DFT results

HSE run on BeZnS2, (010) film, about 12 Å thick ({10-10} on the underlying hexagonal axes), with Se for the outermost S finished: calculated VBM–CBM gap = 3.72 eV
GGA-PBEsol run on Y4RuIr2(10-11) slab in R-3m, no. 166, 8.1 Å film finished: calculated VBM–CBM gap = 0.00 eV
HSE run on B3 MgSe finished: calculated VBM–CBM gap = 3.60 eV; vs measured: band gap 4.0 eV (zincblende)
HSEsol run on MoPtPd, (110)-oriented film, about 11 Å thick (on the ordered crystal's own axes), with Ni for the outermost Pd finished: calculated VBM–CBM gap = 0.00 eV
r²SCAN run on CoPd2Ni5(001) slab in Immm, no. 71, 22.5 Å film finished: calculated VBM–CBM gap = 0.00 eV
HSE12s run on Na2TiO3 in C2/c, no. 15 finished: calculated VBM–CBM gap = 5.79 eV
HSEsol run on Mg3SSe2 in Immm finished: calculated VBM–CBM gap = 2.83 eV
HISS+SOC run on Pb2SnSeTe2(11-20) slab in P3m1, no. 156, 11.1 Å film finished: calculated VBM–CBM gap = 0.82 eV
HSE run on CsAgBr2 in P4/nmm finished: calculated VBM–CBM gap = 3.00 eV
HISS run on Ni3Bi2Te2, (001) film, about 12 Å thick (on the ordered crystal's own axes) finished: calculated VBM–CBM gap = 0.00 eV
HSE06+D3 run on Li2PdI6 in P-31m, no. 162, two-dimensional structure, 1 layer finished: calculated VBM–CBM gap = 1.50 eV
HSE run on TaNbCrRu(110) slab in P4mm, no. 99, 4.4 Å film finished: calculated VBM–CBM gap = 0.00 eV
MS-B86bl run on Pt3NiAl5 in P3m1, no. 156 finished: calculated VBM–CBM gap = 0.00 eV
LDA run on Cr12Ga2Sn in I4/m, no. 87 finished: calculated VBM–CBM gap = 0.00 eV
HSE03 run on NiAl2 in I4/mmm, (100) surface, 8.0 Å film finished: calculated VBM–CBM gap = 0.00 eV
HSE run on Cs2LiCrBr6(10-10) slab in P-3m1, no. 164, 12.9 Å film finished: calculated VBM–CBM gap = 2.92 eV
HSE run on Mg4La2PtPd in Amm2, no. 38 finished: calculated VBM–CBM gap = 0.00 eV
HSE run on CsBr3 in Pnma, (010) surface, 13.1 Å film finished: calculated VBM–CBM gap = 3.46 eV
GW (G0W0@r2SCAN) run on Hf2TiO6(001) slab in P42/mnm, no. 136, 4.7 Å film finished: calculated VBM–CBM gap = 3.88 eV
HSE run on Ti2NbIn(110) slab in P4/mmm, no. 123, 7.1 Å film finished: calculated VBM–CBM gap = 0.00 eV
LDA run on Sr2SnO4(110) slab in Cmce, no. 64, 13.0 Å film finished: calculated VBM–CBM gap = 2.37 eV; vs measured: bulk Sr2SnO4 (Cmce): optical gap 4.6 eV (roughly, at an unstated temperature, by optical absorption)
HISS run on Fe3Al4 in I4/mmm, (100) surface, 7.4 Å film finished: calculated VBM–CBM gap = 0.00 eV
HSE run on SrMg2Ag2Sn2 in R-3m, no. 166 finished: calculated VBM–CBM gap = 0.00 eV
BLYP run on Ni2CuIn2, (11-20) film, about 8 Å thick (on the ordered crystal's own axes) finished: calculated VBM–CBM gap = 0.00 eV